Simulation summary

When tetragonal Ru5Co4 (space group I4/mmm, #139) (+2% uniaxial strain parallel to [110]) is calculated with GGA-PBEsol, the volume is 12.1 Å³/atom. We ran GGA-PBEsol on trigonal ZnHgCd4S6 (space group P3m1, #156) and found that its volume is 23.9 Å³/atom. In experiments on FePt (P4/mmm), the volume is 13.80 Å³/atom (diffraction). When L10 FePt (space group P4/mmm, #123) is calculated with optB88-vdW (remark: not the ground state), the volume is 14.0 Å³/atom. We ran r²SCAN on Mn6Te5S (space group R3) (-0.8% uniaxial strain along [11-20]) and found that its volume is 23.1 Å³/atom. When tetragonal Pd3Ge (space group I4/mcm, #140) (at 9 GPa) is calculated with r²SCAN, the volume is 14.3 Å³/atom. We ran MACE-MPA-0 (machine-learned potential) on tetragonal Al3Mn5 (space group I4/mcm, #140) and found that its volume is 13.2 Å³/atom. We ran r2SCAN+rVV10 on SrPtS2O (space group Cmcm) and found that its volume is 19.4 Å³/atom. We ran Stillinger-Weber (force field) on triclinic Zn3STe2 (space group P1, #1) (remark: doubtful: it relaxed to a cell whose proportions differ from the given one's by over 8%) and found that its volume is 24.1 Å³/atom. We ran HSE06+D3 on orthorhombic CTe2 (space group Pbcn, #60) and found that its volume is 38.7 Å³/atom. When rhombohedral Ru4Ti3Sb (space group R-3m, #166) is calculated with SevenNet-0 (machine-learned potential), the volume is 15.1 Å³/atom. We ran r²SCAN on Cu2Al3 (space group P-3m1) (+1.6% uniaxial strain along [1-100]) and found that its volume is 14.6 Å³/atom. When trigonal NbSi2C3 (space group P3m1, #156) (at 9 GPa) is calculated with r²SCAN, the volume is 11.1 Å³/atom. We ran HSE on tetragonal CdBaCs2As2 (space group I4mm, #107) and found that its volume is 39.0 Å³/atom. When cubic Cu5Ti (space group F-43m, #216) (+1% uniaxial strain parallel to [110]) is calculated with r2SCAN+D3(BJ), the volume is 12.3 Å³/atom. When rhombohedral GeCl3 (space group R-3, #148) is calculated with r2SCAN+D3(BJ), the volume is 29.8 Å³/atom. When MgZn5Se2Te4 (space group P3m1) (+2.25% uniaxial strain along [1-100]) is calculated with PET-OMat-S (machine-learned potential), the volume is 28.6 Å³/atom. When rhombohedral IrZnF6 (space group R-3, #148) is calculated with SevenNet-0 (machine-learned potential), the volume is 13.6 Å³/atom. When tetragonal Pb5Ge3O8 (space group I4mm, #107) is calculated with GGA-PBEsol, the volume is 17.1 Å³/atom. We ran r2SCAN+D4 on trigonal ordered GaSe0.625S0.375 (space group P3m1, #156) (at 2 GPa) and found that its volume is 22.2 Å³/atom. In the lab, unstrained CuNpCsS3 (Cmcm) shows a volume of 25.55 Å³/atom (100 K, diffraction). When orthorhombic CuNpCsS3 (space group Cmcm, #63) (+2% uniaxial strain parallel to [010]) is calculated with CHGNet 0.3.0 (machine-learned potential), the volume is 26.4 Å³/atom. Experiment gives unstrained Si3N4 (P63/m) a volume of 10.39 Å³/atom (200 K, diffraction). We ran r²SCAN on willemite-II Si3N4 ((001) biaxial strain, ε = +1.5%) and found that its volume is 9.7 Å³/atom. When tetragonal Al5AgCu4 (space group P4/mmm, #123) (+1.2% uniaxial strain parallel to [110]) is calculated with HSE, the volume is 14.1 Å³/atom. We ran r²SCAN on cubic Zn4CoY (space group F-43m, #216) (at 5 GPa) and found that its volume is 14.6 Å³/atom. We ran GGA-PBEsol on tetragonal AlZn2LiSe4 (space group I-4, #82) and found that its volume is 22.4 Å³/atom.